DFT results

Br2P4S3 (C2, no. 5) by r²SCAN+D4 -> calculated VBM–CBM gap 2.44 eV
MnO6Pb2Re (P2/c, no. 13) by r²SCAN+U -> atomic volume 13.2 Å^3/atom
GePtU (I41md, no. 109) by DFT-r2SCAN -> atomic volume 21.3 Å^3/atom; vs expt.: GePtU (Imm2): volume = 19.49 Å³/atom (diffraction)
ordered Hf0.5Ti0.5S3 (Pm, no. 6) by a calculation of effective masses (r²SCAN on HSE06+D3's structure, without spin-orbit coupling) -> effective hole mass m_h* along the direction of smallest mass 0.39 mₑ, largest principal effective mass of holes 3.90 mₑ, hole density-of-states effective mass 2.04 mₑ, energy separation to the next band at the valence band maximum 0.32 eV, minimum VB1–VB2 splitting over states near the VBM 0.00 eV